Compound & Space group & Case & Method & Remark & Result & expt. \\
\hline
(1 1 0)-oriented RuPdZnPb surface & P4mm & 4.6 Å slab & DFT (PBEsol) & - & calculated energy band gap 0.0 eV & - \\
(1 1 0)-oriented MgZnO2 surface & P4/mmm & 17.0 Å slab & PBEsol+D3(BJ) & - & E_surf 1.6 J/m² & - \\
SnPt4Se10 & C2/m & - & DFT-LDA & - & calculated energy band gap 0.0 eV & - \\
(1 1 0)-oriented rock-salt LiCl surface & Fm-3m & 3.6 Å slab & MS2 & - & conduction band minimum below the vacuum level 1.5 eV & - \\
LiF2H & R-3m & - & DFT (PBE) & - & a-axis lattice constant 3.042 Å; unit-cell edge length c 13.21 Å & a = 3.003, c = 13.186 Å (CsCl2I type) \\
rock-salt SnP & Fm-3m & Ge substituting for P, 1 in 16 & DFT (PBEsol) & - & energy of substitution 0.4 eV & - \\
CdI2-type GeI2 & P-3m1 & sheet, 1 layer & rev-vdW-DF2 & - & calculated minimum direct band gap 2.484 eV & bulk GeI2 (P-3m1): band gap 2.59 eV (optical measurement) \\
ZrTiN2 & R-3m & neutral V_N center, 28-atom host supercell & r2SCAN meta-GGA & - & electronic density of states near the Fermi level (within about 0.4 eV) 0.402 states/eV per atom & - \\
(11-20)-oriented Al4PAs2Sb surface & R3m & 10.2 Å slab & HSEsol & - & conduction band minimum below the vacuum level 4.5 eV & - \\
ZrSi4GeN8 & I-4 & - & DFT (PBE) & - & ε_∞ (isotropic average) 5.660; direction-averaged n(0) 2.379; n_e − n_o 0.003 & - \\
ZrMoSi & Fmmm & neutral V_Si center, 24-atom host supercell & DFT (PBE) & - & electronic density of states near the Fermi level (within about 0.4 eV) 0.777 states/eV per atom & - \\
LiMg2Ga & Fm-3m & (110) surface, 6.9 Å film & DFT-LDA & doubtful & electronic density of states near the Fermi level (within about 0.2 eV) 0.329 states/eV per atom & - \\
CdZrS3 & R-3c & - & DFT (PBEsol) & - & density 4.534 g cm⁻³; a-axis lattice constant 6.619 Å; unit-cell edge length c 17.37 Å; average bond length from Cd to its 3 closest atoms 2.476 Å & - \\
(0 1 0)-oriented TiSnO4 surface & Cmmm & 10.1 Å slab & DFT (PBE) & - & E_surf 0.7 J/m² & - \\
Zn4SnSiO8 & F-43m & - & rigid-ion Morse (force field) & - & G_VRH 51.73 GPa; modulus of elasticity (Hill average) 139.6 GPa; elastic constant C11 188.8 GPa; elastic constant C12 136.9 GPa; elastic constant C44 81.92 GPa; highest Gamma-point phonon wavenumber of the calculated cell 918.3 cm-1 & - \\
TiAlO3 & R3c & - & BLYP & - & total magnetic moment per atom 0.2 μ_B/atom & - \\
(1 1 0)-oriented chalcopyrite CuGaSe2 surface & I-42d & 4.0 Å slab & DFT (PBEsol) & - & E_vac − E_VBM 5.6 eV & - \\
Sc2TaNbO8 & Cm & - & r2SCAN meta-GGA & doubtful & reciprocal of the direction-averaged inverse hole effective mass 2.274 mₑ & - \\
S & Pm-3m & - & DFT-LDA & - & B_0 102 GPa & S (orthorhombic, Fddd): bulk modulus 7.7 GPa \\
Mg2La & I4_1/amd & - & r2SCAN meta-GGA & - & electronic density of states near the Fermi level (within about 0.4 eV) 0.877 states/eV per atom & - \\
(11-20)-oriented δ-WN surface & - & 7.2 Å slab & DFT (PBE) & - & mean distance to the closest neighbouring atom 2.139 Å; distance between the top and bottom atomic planes of the slab 5.599 Å; min. internuclear distance 2.104 Å & - \\
TiRuTe & F-43m & As_Te center, substitution level 1/8 & r2SCAN meta-GGA & doubtful & net magnetic moment of the simulation cell (spin only) 0.425 Bohr magnetons; maximum site-projected spin moment 0.067 Bohr magnetons & - \\
C54 TiSi2 & Fddd & (100) surface, 4.8 Å film & DFT (PBE) & - & mean distance to the closest neighbouring atom 2.461 Å; distance between the top and bottom atomic planes of the slab 3.467 Å; min. internuclear distance 2.438 Å & - \\
(1 0 0)-oriented Sr2HfZrO6 surface & I4/m & 8.6 Å slab & DFT (PBEsol) & - & E_surf 1.3 J/m² & - \\
NiCr2Te4 & C2/m & (001) surface, 11.9 Å film & r2SCAN meta-GGA & - & workfunction 4.8 eV & - \\
Hf4Tl3 & P6/mmm & - & PET-OMat-S (machine-learned potential) & - & formation energy per atom 0.2 eV per atom & - \\
(0 1 0)-oriented Mg4CdO5 surface & Immm & 4.3 Å slab & MACE-MPA-0 (machine-learned potential) & - & E_surf 0.6 J/m² & - \\
WCrPN & P3m1 & - & WC & doubtful: it includes the strain energy of another functional's geometry & ΔE_mix vs. P3m1 WCrN2 and P3m1 WCrP2 143.5 meV per atom & - \\
Bi3SbSeTe5 & Cm & freestanding sheet, 2 monolayers & r2SCAN+rVV10 & - & mean distance to the closest neighbouring atom 2.981 Å; height difference Δz between the highest and lowest atoms 17.96 Å; mean layer spacing 10.39 Å & - \\
SnGeSSe & Pm & sheet, 2 layers & DFT (PBE) & doubtful & conduction band minimum below the vacuum level 4.1 eV & - \\
CsPbBrCl2 & P4/mmm & - & PET-OMAD-S (machine-learned potential) & - & G_VRH 7.29 GPa; modulus of elasticity (Hill average) 19.69 GPa; highest Gamma-point phonon wavenumber of the calculated cell 130.7 cm-1; Poisson's ratio (Voigt–Reuss–Hill average) 0.351 & - \\
Pd & - & (10-10) film, about 9 Å thick & DFT (PBEsol) & - & workfunction 5.3 eV & - \\